With PBE+D4, we obtain for ordered InSe0.5S0.5 (P-6m2) a calculated E_g^dir of 0.441 eV.

With PBE0@PBE, we obtain for YGe2TaO8 (I-4m2) a calculated E_g^dir of 6.239 eV.

With HSEsol+SOC, we obtain for CuAu-ordered Ga0.5Al0.5N a calculated E_g^dir of 3.883 eV.

Calculations on a freestanding sheet of tin platinum sulfide (SnPtS4) (+3% uniaxial strain along the shortest lattice vector) with hybrid DFT (HSE06) yield a calculated E_g^dir of 2.587 eV.

Calculations on gallium aluminum arsenide (GaAl2As3) (P3m1) (in the GaAl2P3 lattice) with HSE06@PBE yield a calculated E_g^dir of 2.649 eV.

Calculations on gray selenium (Se) (P = 4.5 GPa) with PBE+D3(BJ) (remark: doubtful: the gap is so narrow that the bands may be crossed or inverted) yield a calculated E_g^dir of 0.106 eV. Measurements on Se (P3221) at ambient pressure find a smallest direct gap of 1.95 eV (at an unstated temperature).

With DFT (LDA), we obtain for Sn3GeSi3 (Cm) (remark: doubtful: the gap is so narrow that the bands may be crossed or inverted) a calculated E_g^dir of 0.266 eV.

Calculations on ordered Hf0.25Ti0.75O2 (C222) (+1.5% (100) biaxial strain) with DFT-PBEsol yield a calculated E_g^dir of 2.303 eV.

With HSE06@PBE, we obtain for M'-YTaO4 (P2/c) (+3% biaxial strain in the (100) plane) a calculated E_g^dir of 6.268 eV. As measured, unstrained YTaO4 (C2/c) has a band gap of 5.0 eV (transmittance).

With HSE06@PBE, we obtain for tin(IV) bromide (P2_1/c) (sheared by +2.25% between the [010] and [001] axes) a calculated E_g^dir of 3.684 eV.

Calculations on InN (P-6m2) (started as P-6m2) with PBE0 yield a calculated E_g^dir of 0.349 eV. In experiments on InN (P63mc), the band gap is 0.7 eV (approximate).

Calculations on barium calcium tin oxide (BaCaSn2O6) (Amm2) with HSE03 yield a calculated E_g^dir of 3.385 eV.

Calculations on antifluorite potassium selenide (-1.5% (001) biaxial strain) with DFT (r2SCAN) yield a calculated E_g^dir of 2.718 eV.

With HSE06@PBE, we obtain for HCdSeCl (P63mc) a calculated E_g^dir of 2.627 eV.

With DFT-PBEsol, we obtain for hafnium oxysulfide (P2_13) a calculated E_g^dir of 3.454 eV.

Calculations on GaAl2PAs2 (P3m1) (+2% (0001) biaxial strain) with GW (G₀W₀@PBE) yield a calculated E_g^dir of 1.880 eV.